We ran TPSS on half-Heusler LiZnP and found that its atomic volume is 15.6 Å^3/atom. Experimentally, LiZnP (F-43m) has a volume of 16.08 Å³/atom (diffraction).
We ran DFT (PBEsol) on RbK₃Na₂As₂ (P3m1, no. 156) and found that its minimum optical phonon frequency ω_min at the Γ point (imaginary modes negative) is 49.54 1/cm.
We ran DFT (PBEsol) on GeSi11C2 (R3m) and found that its c33 is 247.3 GPa, its c44 is 55.55 GPa, its Voigt-Reuss-Hill Poisson ratio ν_VRH is 0.259, its Vickers hardness (empirical model) is 8.587 GPa, its longitudinal sound velocity vl (polycrystalline) is 7.922 km s⁻¹ and its transverse acoustic velocity vT in polycrystalline form is 4.516 km s⁻¹.
We ran DFT (PBEsol) on NaAuPbSe₂ (P2/c, no. 13) and found that its transverse acoustic velocity vT in polycrystalline form is 1.266 km s⁻¹ and its elastic-constant Debye temperature TD is 141.2 K.
When CuAlTe2 (R-3m) is calculated with TASK, the electronic density of states near the Fermi level (within about 0.2 eV) is 0.318 states/eV per atom and the avg. Fermi velocity vF is 5.076 10⁵ m/s.
We ran DFT (LDA) on Ga₅Al₃Sb₂As₆ (Amm2, no. 38) (remark: doubtful: it includes the strain energy of another functional's geometry) and found that its formation energy per atom is -0.30 eV per atom.
We ran MS-B86bl on CsHgInI6 (P312) (remark: doubtful) and found that its orientationally averaged effective hole mass (harmonic average) is 4.699 m_e.
We ran hybrid DFT (HSE06) on RbPS2 (Cc) and found that its Γ-point frequency of the computational cell's topmost phonon branch is 582.3 1/cm.
We ran DFT (PBEsol) on Nb₂PbC (P6₃/mmc, no. 194) (keeping the Nb₂GaC lattice) and found that its minimum optical phonon frequency ω_min at the Γ point (imaginary modes negative) is 68.97 1/cm.
We ran SevenNet-l3i5 (machine-learned potential) on CsRbPtH₂ (R3m, no. 160) (remark: doubtful: it relaxed to a cell whose proportions differ from the given one's by over 8%) and found that its B0 is 13 GPa.
We ran r2SCAN+SOC on Hf₄ZrCu (P4/mmm, no. 123) and found that its atomic volume is 20.6 Å^3/atom.
When NaIrSe₂ (P-3m1, no. 164) is calculated with DFT (PBEsol), the atomic volume is 20.4 Å^3/atom.
We ran rigid-ion Morse (force field) on hexagonal Gd2O3 (P-3m1) (-2.4% biaxial strain in the (10-10) plane) and found that its atomic volume is 14.9 Å^3/atom. When unstrained Gd2O3 (Ia-3) is measured, the volume is 15.80 Å³/atom (293 K, diffraction).
We ran CHGNet 0.3.0+D3(BJ) (machine-learned potential) on LaIBr₂ (Cmc2₁, no. 36) (+1% strain applied along the [100] axis) (remark: doubtful: it relaxed to a cell whose proportions differ from the given one's by over 8%) and found that its atomic volume is 32.4 Å^3/atom.
When CaScAu₂Ga₂ (P-3m1, no. 164) (at 4 GPa) is calculated with hybrid DFT (HSE06), the electronic density of states near the Fermi level (within about 0.2 eV) is 0.327 states/eV per atom.
We ran SevenNet-l3i5 (machine-learned potential) on LaTlSe₂ (R-3m, no. 166) and found that its minimum optical phonon frequency ω_min at the Γ point (imaginary modes negative) is 38.01 1/cm.
When Nb₃C₂ (R3m, no. 160) (keeping the Zr₃C₂ lattice) is calculated with DFT (r2SCAN), the electronic density of states near the Fermi level (within about 0.2 eV) is 0.574 states/eV per atom, the isotropically averaged Drude plasma energy is 3.973 eV, the in-plane Drude plasma frequency is 4.232 eV, the ħω_p,c is 3.397 eV, the product of resistivity and electron mean free path, averaged over directions is 13.57 10⁻¹⁶ Ω m² and the ρ0λ within the basal plane is 12.31 10⁻¹⁶ Ω m².
We ran optB88-vdW on Mg₂CdSe₃ (Cmc2₁, no. 36) and found that its atomic volume is 27.5 Å^3/atom.
When ScRuSi (P-62m) is calculated with MS1 (remark: doubtful: it includes the strain energy of another functional's geometry), the formation energy per atom is -0.87 eV per atom.
When NaZnCl3 (R-3) (on the lattice of NaMnCl3) is calculated with DFT (PBEsol), the minimum optical phonon frequency ω_min at the Γ point (imaginary modes negative) is 67.79 1/cm.
We ran DFT (PBEsol) on B3As2Sb (Imm2) (-1.5% uniaxial strain along [010]) and found that its lattice parameter along the a axis is 3.484 Å, its cell length b is 10.29 Å, its lattice parameter c is 4.954 Å, its ρ_calc is 5.683 g/cm3, its mean nearest-neighbour distance is 2.083 Å and its shortest B–neighbor distance in the first coordination shell is 2.054 Å.
When Ga7Sb5As2 (R3m) (at 4 GPa) is calculated with PBE0+SOC, the calculated Eg^dir is 0.715 eV.
We ran hybrid DFT (HSE06) on FeRu₃Al₄ (P4/mmm, no. 123) and found that its atomic volume is 13.2 Å^3/atom.
We ran DFT (r2SCAN) on Ni2Al (I4/mmm) (on the lattice of Pt2Al) and found that its electron-phonon resistivity at 300 K is 16.2 μΩ cm.